Formula & Symmetry & Case & Functional & Remark & Result & measured \\
\hline
chalcopyrite CdSnAs$_2$ & - & - & DFT (r2SCAN) & - & bulk modulus 55 GPa & - \\
orthorhombic Rb(H$_2$SeO$_3$)(HSeO$_3$) & No. 19 & - & B3LYP & - & energy of formation -1.04 eV per atom & - \\
KTaO3 & Pm-3m & - & HSE06, corrected for spin-orbit coupling & - & energy of formation -2.74 eV per atom & formation enthalpy -1408 kJ/mol (perovskite, powder, calorimetry) \\
tetragonal scheelite BiVO$_4$ & - & geometry: r2SCAN & r2SCANh & - & computed band gap 3.12 eV & - \\
perovskite BaZrS$_3$ & No. 62 & - & LAK & - & lattice constant a 7.208 Å; lattice constant b 10.115 Å; lattice constant c 7.089 Å & a = 7.076, b = 9.991, c = 7.027 Å (single crystal, 296 K, single-crystal X-ray diffraction, on the paper's own axes) \\
MgO & Fm-3m & - & PET-MAD, harmonic, on a structure that the potential relaxed and DFT didn't & - & TO phonon at Γ 404 cm⁻¹ & zone-centre TO phonon 396.1 cm⁻¹ (infrared refractive index analysis) \\
B2 TiRu & Pm-3m & - & LAK & - & energy of formation -0.88 eV per atom & formation enthalpy -154 kJ/mol (by calorimetry) \\
orthorhombic TmFeO$_3$ & No. 62 & - & hybrid DFT (HSE06) & in its own antiferromagnetic order; 4f moments left out & net moment 0.00 μB per atom & - \\
cubic AuIn$_2$ & No. 225 & - & DFT (r2SCAN) & - & energy of formation -0.31 eV per atom & formation enthalpy -18 kcal/mol (298.15 K) \\
rocksalt AgBr & No. 225 & - & HSE06+D3 & - & highest phonon at Γ with LO-TO splitting 136 cm⁻¹; LO phonon at Γ 136 cm⁻¹ & zone-centre LO phonon 132 cm⁻¹ \\
ZrSiS & P4/nmm & - & revPBE+D3 & - & isotropic shear modulus 104 GPa; isotropic Young's modulus 253 GPa; isotropic Poisson's ratio 0.209; elastic constant C11 282 GPa; elastic constant C12 85.4 GPa; elastic constant C13 81.0 GPa & - \\
defect chalcopyrite ZnIn$_2$Te$_4$ & - & r2SCAN+rVV10 optimized structure & r2SCAN0 & - & computed band gap 2.60 eV & band gap 1.4 eV (indirect, photoconductivity) \\